| Crystal | Space group | System | Method | Remark | Result | experimental value |
|---|---|---|---|---|---|---|
| Na3B3Te2O12 | Ia-3d | - | r2SCAN | - | mean atomic volume 9.2 Å³ per atom | - |
| CeThSb2 | R-3m | - | r2SCAN | - | density ρ 7.70 g/cm^3; signed distance to the hull of all other phases (positive above) -2 meV/atom; cohesive energy 5.03 eV/atom; density of states at the Fermi level 0.55 per eV per atom | - |
| Ag2SiS3 | No. 9 | (010)-oriented surface | r2SCAN+rVV10 | - | E_surf 0.62 J/m2 | - |
| SrCaYBiO6 | No. 2 | - | r2SCAN | - | mean atomic volume 14.3 Å³ per atom | - |
| KSc4SbAs2Te2 | No. 166 | - | r2SCAN | - | calculated band gap 0.00 eV | - |
| Cd3In2Sn3O12 | P21/m | - | r2SCAN | - | bulk modulus B0 180 GPa | - |
| Cd2AuAlS4 | I-42m | - | r2SCAN | - | ΔHf -0.76 eV/atom | - |
| MgZn4O5 | No. 4 | - | HSE06 | - | calculated band gap 3.08 eV | Mg0.2Zn0.8O (wurtzite, P63mc): band gap 3.58 eV (film, 300 K, UV-Vis transmittance and reflectance) |
| Pb2Al2O5 | No. 55 | - | r2SCAN | - | ΔHf -2.23 eV/atom | - |
| Y3O3ClF2 | No. 164 | - | r2SCAN+rVV10 | - | shear modulus G 38 GPa; Young modulus 96 GPa | - |
| La6Sc4Al5BO24 | I-4c2 | - | HSE06 | - | net magnetization 0.00 μB/atom | - |
| Pd3AgAu5 | No. 157 | - | r2SCAN | - | net magnetization 0.00 μB/atom | - |
| Cd14AuScZr2Ti14O48 | No. 146 | - | r2SCAN | with spin-orbit coupling | signed distance to the hull of all other phases (positive above) 41 meV/atom | - |
| chalcopyrite AgAlTe2 | - | - | r2SCAN+rVV10 | - | formation energy of a surface Te vacancy 1.50 eV | - |
| Ca3PtO6 | No. 148 | - | r2SCAN | - | net magnetization 0.20 μB/atom | - |
| Ba3GeO | R-3 | - | r2SCAN | the magnetic order is undecided | maximum local moment m_max 0.21 μ_B; magnetization 0.00 T; magnitude of the spin polarization at the Fermi level 0.00 %; energy gain of the FM state over the most stable alternative spin configuration -1 meV per magnetic atom | - |